First-principles data

## ordered CdSe₀.₂₅Te₀.₇₅ (space group Cm), (100)-plane biaxial strain: +1.2%
PET-OMat-S (machine-learned potential) results
volume per atom: 35.2 Å³/atom

## CaSO4 (space group F-43m)
PBEsol+D3 results
remark: doubtful
harmonic mean of the directional hole effective masses: 3.794 m0

## FeSi-type RuSi (space group P2₁3), (001)-plane biaxial strain: +3%
PET-MAD-S 1.6 (machine-learned potential) results
remark: without LO-TO splitting
top zone-centre optical mode: 399 cm-1

## SnAl₂HfO₆ (space group P4/mmm), pressure: 6 GPa
DFT-PBE results
volume per atom: 10.1 Å³/atom

## BiSbSe₂Te, isolated sheet, ε_biax = -1% in plane
DFT-PBEsol results
remark: without LO-TO splitting
top zone-centre optical mode: 194 cm-1

## NbCu2 (space group P6422), at 4.5 GPa
MACE-MPA-0 (machine-learned potential) results
volume per atom: 14.2 Å³/atom

## MgZnO2 (space group P3m1), P3m1 order with 12% unlike pairs
PW91 results
remark: doubtful: it includes the strain energy of another functional's geometry
energy relative to the P3m1 ordering with 25% unlike pairs: 1.383 meV atom⁻¹

## IrCoNi₂Si₄ (space group Pm), (001)-plane biaxial strain: -1.2%
SCAN results
density of states N(E) averaged over approximately EF ± 0.2 eV: 0.322 states/eV per atom

## CdCl₂ (space group R-3m), under uniaxial strain of +1.5% in the [1-100] direction, other dimensions fixed
PET-OMat-S+D3(BJ) (machine-learned potential) results
remark: without LO-TO splitting
top zone-centre optical mode: 218 cm-1

## MgBe₂P₂ (space group P-3m1), lattice fixed to that of MgBe₂As₂
DFT-PBEsol results
remark: without LO-TO splitting
top zone-centre optical mode: 475 cm-1

## ordered WS₁.₅Te₀.₅ (space group P-6m2), ordering with P3m1 symmetry, 15% of pairs unlike
PBE+D3(BJ) results
remark: doubtful: the gap is so narrow that the bands may be crossed or inverted
calculated VBM–CBM gap: 0.07 eV

## Sr₂FeCuO₆ (space group Fm-3m)
PET-OMat-S (machine-learned potential) results
volume per atom: 11.8 Å³/atom

## WMo3S4Se4 (space group P3m1), +2% biaxial strain in the (0001) plane, other dimensions held
PBE+D3(BJ) results
harmonic mean of the directional hole effective masses: 0.807 m0
strain energy Es: 11.03 meV atom⁻¹
⟨σ∥⟩ (tension positive): 4.775 GPa

## alpha-cristobalite GeO₂, (001)-plane biaxial strain: +2.4%
PBE+D3(BJ) results
strain energy Es: 2.095 meV atom⁻¹
⟨σ∥⟩ (tension positive): 1.000 GPa

## ordered Sn₀.₅Si₀.₅C (space group P-4m2)
SevenNet-0 (machine-learned potential) results
remark: without LO-TO splitting
top zone-centre optical mode: 744 cm-1

## NaAlGe (space group F-43m)
DFT (LDA) results
frequency of the lowest Γ-point optical mode (negative values denote imaginary frequencies): 243.0 cm-1

## TiO2 (space group I41/amd), on the lattice of HfO2
PBEsol0 results
calculated smallest direct gap: 4.104 eV
experimental value: unstrained TiO2 (anatase, I41/amd): smallest direct gap 3.5 eV

## MgCdGa4O8 (space group F-43m), +1% biaxial strain in the (001) plane
DFT (LDA) results
calculated VBM–CBM gap: 2.32 eV

## rock-salt BN
vdW-DF-cx results
bulk elastic modulus: 378 GPa
experimental value: BN (4-coordinate): bulk modulus 369 GPa

## rutile CuF₂ (space group P4₂/mnm), (001)-plane biaxial strain: +1.2%
DFT-PBEsol results
lattice constant a: 4.716 Å
lattice parameter c: 3.052 Å
ρ_calc: 4.967 g/cc
mean nearest-neighbor separation: 1.999 Å
shortest F nearest-neighbour distance: 1.999 Å
distance from fluorine to the furthest atom in its first coordination sphere: 2.044 Å
experimental value: unstrained CuF2 (P21/c): density 4.85 g/cm³

## In₂Al₂As₃P (space group P1)
PBE+D3(BJ) results
remark: doubtful: it includes the strain energy of another functional's geometry
energy relative to the ordered Fmm2 structure: 0.818 meV atom⁻¹

## Y₂ScInN₄ (space group P2/m)
DFT-PBEsol results
formation energy per atom: -1.39 eV/atom

## Sr2Co2O5 (space group P4/mmm), spins ferromagnetic
DFT (r2SCAN) results
density of states N(E) averaged over approximately EF ± 0.2 eV: 0.401 states/eV per atom
DOS spin polarization near EF: -79.92 %
maximum site-projected spin moment: 2.331 μ_B
experimental value: SrCoO2.5 (Ima2): ordered moment 3.12 μB (for Co, give or take 0.13, the larger of two, on the octahedral site, at 10 K, by neutron diffraction, on a powder)

## Li₂AgSb (space group Fm-3m)
DFT (r2SCAN) results
volume per atom: 17.7 Å³/atom
experimental value: Li2AgSb (F-43m): volume 17.83 Å³/atom (diffraction)